Task: estimate the DFT (PBEsol) result for HgTe in F-43m, #216 (+3% uniaxial strain along [111]).
Answer: E_strain 5.107 meV atom⁻¹ and uniaxial stress σ (positive in tension) 1.637 GPa

Task: estimate the EAM (force field) result for TaW2Mo in Immm, #71.
Answer: volume 16.3 Å³ per atom

Task: estimate the r2SCAN-L result for Rb4LiH5 in R-3m.
Answer: hole eff. mass (directional harmonic avg.) 1.465 m₀

Q: What does r2SCAN-L give for Sc2C in I41/amd, #141?
A: The calculated band gap Eg is 0.00 eV.

Q: What does r2SCAN meta-GGA give for ordered Mo1.5W0.5N in Pmm2, #25 (+2% uniaxial strain along [001], other dimensions held) (remark: without LO-TO splitting)?
A: The highest-frequency Γ mode without LO–TO splitting is 552 cm-1.

Q: What does HISS give for Al3BN2P2 in P-4m2, #115 (+2.4% biaxial strain in the (001) plane) (remark: without LO-TO splitting)?
A: The highest-frequency Γ mode without LO–TO splitting is 749 cm-1.

Task: estimate the r2SCAN meta-GGA result for AgPb2Br5 in C2/c, #15 (at 1.5 GPa).
Answer: first-shell Pb bond distance (max.) 3.436 Å and (V − V0)/V0 -4.269 %

Q: What does DFT (PBEsol) give for NaLiAu2Pb2Te4 in P2, #3 (-2% uniaxial strain along [100])?
A: The E_strain is 0.972 meV atom⁻¹ and the uniaxial stress σ (positive in tension) is -0.511 GPa.

Q: What does MACE-MPA-0 (machine-learned potential) give for Li2Pd3Zn in P4/mmm, #123?
A: The Hill shear modulus is 35.96 GPa, the Young's modulus (Voigt–Reuss–Hill average) is 93.61 GPa, the elastic stiffness coefficient c11 is 103.3 GPa, the elastic stiffness coefficient c12 is 67.26 GPa, the elastic stiffness coefficient c13 is 64.98 GPa and the elastic stiffness coefficient c33 is 106.2 GPa.

Task: estimate the PET-OMAD-S (machine-learned potential) result for NaLaSe2 in P-3m1 (remark: without LO-TO splitting).
Answer: highest-frequency Γ mode without LO–TO splitting 188 cm-1

Q: What does HSE12s give for CaSc2Ni3 in P4/mmm, #123 (remark: without LO-TO splitting)?
A: The highest-frequency Γ mode without LO–TO splitting is 248 cm-1.

Task: estimate the MS0 result for Ru2CoAl3 in P4/mmm.
Answer: volume 12.6 Å³ per atom

Task: estimate the HSE06 hybrid DFT result for cubic Laves phase TiCo2 (+3% biaxial strain in the (110) plane).
Answer: calculated band gap Eg 0.00 eV

Q: What does DFT (PBEsol) give for NbVN in P4/nmm, #129?
A: The elastic stiffness coefficient c33 is 485.8 GPa, the elastic stiffness coefficient c44 is 124.8 GPa, the polarization-averaged intraband plasma energy is 5.492 eV, the ħω_p,ab is 6.108 eV, the c-axis Drude plasma frequency is 3.983 eV and the ρ × λ (directional average) is 9.051 10⁻¹⁶ Ω m².

Q: What does HSE06 hybrid DFT give for FrYSe2 in R-3m?
A: The calculated minimum direct energy gap is 3.011 eV.

Task: estimate the DFT (PBEsol) result for GeO2 in Pna21, #33 (+1% uniaxial strain along [100], other dimensions held).
Answer: static dielectric constant ε0 5.4
Experimentally, unstrained GeO2 (P42/mnm) has a static permittivity of 14.5 (single crystal, in the basal plane, infrared reflectance).

Q: What does DFT (PBEsol) give for Sr3Sc4O9 in R-3m, #166?
A: The volume is 13.6 Å³ per atom.

Q: What does MACE-MPA-0 (machine-learned potential) give for CdPbGeO4 in Pmc21, #26 (-0.8% biaxial strain in the (100) plane) (remark: without LO-TO splitting)?
A: The highest-frequency Γ mode without LO–TO splitting is 457 cm-1.

Q: What does HSE06 hybrid DFT give for ordered Hf0.5Ti0.5Nb4 in Cmmm, #65 (+4.5% biaxial strain in the (010) plane)?
A: The volume is 18.7 Å³ per atom.

Q: What does HSE06 hybrid DFT give for AgCu5Sn2 in Amm2 (remark: doubtful)?
A: The electronic density of states near the Fermi level (within about 0.2 eV) is 0.216 states/eV per atom.

Task: estimate the DFT (PBEsol) result for TiGe2 in I4/mmm (remark: without LO-TO splitting).
Answer: highest-frequency Γ mode without LO–TO splitting 201 cm-1

Q: What does mBJ give for SrWO4 in I41/a (on the lattice of BaWO4)?
A: The calculated band gap Eg is 5.57 eV.

Task: estimate the DFT (PBEsol) result for TaTiNb4Si4 in P4/m, #83 (+1% biaxial strain in the (001) plane, other dimensions held) (remark: without LO-TO splitting).
Answer: highest-frequency Γ mode without LO–TO splitting 464 cm-1

Q: What does DFT (PBEsol) give for Pb2HgSnSe4 in P2/m, #10?
A: The electronic density of states near the Fermi level (within about 0.2 eV) is 0.163 states/eV per atom, the Hill shear modulus is 18.52 GPa, the Young's modulus (Voigt–Reuss–Hill average) is 50.10 GPa, the Voigt-Reuss-Hill Poisson ratio ν_VRH is 0.353, the longitudinal sound speed in the polycrystalline material is 3.140 km s⁻¹ and the vt (polycrystal) is 1.498 km s⁻¹.